Computed values

CuAl2-type Ta2Ni | r2SCAN | lattice constant a 6.189 Å | lattice constant c 4.842 Å | density 15.06 g/cm³ | mean distance to the nearest neighbour 2.556 Å | shortest distance from Ni to its first shell of neighbours 2.421 Å | longest distance from Ni to its first shell of neighbours 2.624 Å; vs experimental value: a = 6.197, c = 4.86 Å (diffraction)
LaAuS2 (P2_1/m), uniaxial strain ε = +3.6% along [100] | PBEsol | lattice constant a 4.606 Å | lattice constant b 5.544 Å | lattice constant c 9.900 Å | density 5.391 g/cm³ | mean distance to the nearest neighbour 2.580 Å | shortest distance from La to its first shell of neighbours 2.854 Å